Simulation summary

B6Ge [R-3m]
functional: PET-OMat-S (machine-learned potential)
remark: without LO-TO splitting
highest phonon wavenumber at q = 0 (without LO–TO splitting): 941 1/cm

MgZn5S6 [C2/m, no. 12]
functional: WC
remark: doubtful: it includes the strain energy of another functional's geometry
formation enthalpy: -0.71 eV atom⁻¹

BiInCsH [P3m1, no. 156]
functional: r2SCAN
a-axis lattice constant: 4.806 Å
length of lattice vector c: 6.741 Å
calculated density: 5.638 g/cc
nearest-neighbor distance averaged over all atoms: 2.390 Å

27R-SiC [R3m], +1.5% uniaxial strain along [1-100]
functional: r2SCAN
mean atomic volume: 10.4 A^3/atom
measured: unstrained SiC (27-layer polytype, R3m): volume = 10.34 Å³/atom (diffraction)

Cu4S3O [I-42m]
functional: MACE-MPA-0 (machine-learned potential)
mean atomic volume: 15.8 A^3/atom

AgAsS [Pnma, no. 62]
functional: HSE06
remark: doubtful: it includes the strain energy of another functional's geometry
formation enthalpy: -0.12 eV atom⁻¹

Ni6SnSb [P-6m2]
functional: PET-OMat-S (machine-learned potential)
formation enthalpy: -0.16 eV atom⁻¹

GePb2SiC3Sn [P1, no. 1]
functional: HSEsol
mean atomic volume: 17.4 A^3/atom